When AgAlCl3Br (P1, no. 1) is calculated with r2SCAN meta-GGA, the formation enthalpy is -1.36 eV/atom. When YVOSe2 (C2/m) (at 2.5 GPa) is calculated with DFT (PBEsol), the density of states within about 0.2 eV of the Fermi energy is 0.717 states/eV per atom, the spin polarization P close to the Fermi level is 95.09 % and the maximum site-projected spin moment is 1.716 μB. When AlN (+2% [0001] uniaxial strain) is calculated with r2SCAN meta-GGA, the volume per atom is 10.5 Å³/atom. Measurements on unstrained AlN (P63mc) find a volume of 10.43 Å³/atom (diffraction). When MgYCu3Ag (R3m, no. 160) is calculated with DFT (PBEsol), the formation enthalpy is -0.21 eV/atom. We ran HSE06 hybrid DFT on SrAu2CuGe (Imm2) (on the lattice of SrAu2AgGe) and found that its computed Eg is 0.00 eV. When Cd3Hg2S4Te (Imm2) (-3% biaxial strain in the (100) plane) is calculated with r2SCAN+SOC, the computed Eg^dir is 0.198 eV. When GaAl4N5 (I4/m, no. 87) (+1.5% [001] uniaxial strain) is calculated with r2SCAN meta-GGA, the cell parameter a is 6.419 angstrom, the lattice constant c is 4.134 angstrom, the calculated density is 4.829 g/cm³, the average nearest-neighbor distance is 2.007 angstrom, the smallest first-neighbour distance of nitrogen is 1.996 angstrom and the longest N–neighbour distance in the first coordination sphere is 2.072 angstrom. When Sr2TeI2 (R-3m, no. 166) is calculated with DFT-LDA, the formation enthalpy is -1.93 eV/atom. When Hf3SSe2Te3 (P3m1, no. 156) ((0001)-plane biaxial strain: -4.5%) is calculated with r2SCAN+D3(BJ), the strain perpendicular to the (0001) plane is 2.165 %. We ran PBEsol+SOC on VSi (P213, no. 198) and found that its density of states within about 0.2 eV of the Fermi energy is 0.498 states/eV per atom. When Pb2Sn2Se2STe (Cm, no. 8) ((001)-plane biaxial strain: +3%) is calculated with TASK, the computed Eg^dir is 1.104 eV. We ran r2SCAN meta-GGA on Ga4P3Sb (Amm2, no. 38) (at the lattice parameters of In4P3Sb) (remark: without LO-TO splitting) and found that its maximum zone-center phonon frequency (no LO-TO splitting) is 275 1/cm. When Cu3VSSe3 (R3m, no. 160) is calculated with r2SCAN meta-GGA, the me* is 1.66 m_e. We ran MGGAC on BaTl2Te4 (P4/nbm, no. 125) and found that its computed Eg is 0.55 eV. When CdZr2Al (P4/mmm, no. 123) is calculated with PET-OMAD-S (machine-learned potential) (remark: without LO-TO splitting), the maximum zone-center phonon frequency (no LO-TO splitting) is 322 1/cm. We ran HSE12s on AlB3N3P (R3m, no. 160) and found that its volume per atom is 8.4 Å³/atom.